According to r²SCAN, monoclinic Ni3Ca2O8 [C2/m] has a high-frequency dielectric constant ε∞ (r2SCAN) of 7.14. According to r²SCAN, triclinic Hf2Na6O7 [P-1] has a high-frequency dielectric constant ε∞ (r2SCAN) of 3.13. At the r²SCAN level, monoclinic ZnHg2Te3 [Cc] shows a high-frequency dielectric constant ε∞ (r2SCAN) of 12.27. At the r²SCAN level, BeTe [F-43m] shows a high-frequency dielectric constant ε∞ (r2SCAN) of 6.87. In experiments on it, the electronic permittivity is 6.9.